First-principles data

We ran HSE06 on Pr7Hf3H3Se15 (space group P63/m) (remark: 4f levels left out) and found that its calculated minimum vertical gap between the valence and conduction bands is 0.73 eV.

We ran r2SCAN on the lead hafnium oxide PbHfO3 (space group Pnma) and found that its calculated minimum vertical gap between the valence and conduction bands is 3.13 eV. When PbHfO3 (perovskite, Pbam) is measured, the band gap is 3.4 eV (optical measurement).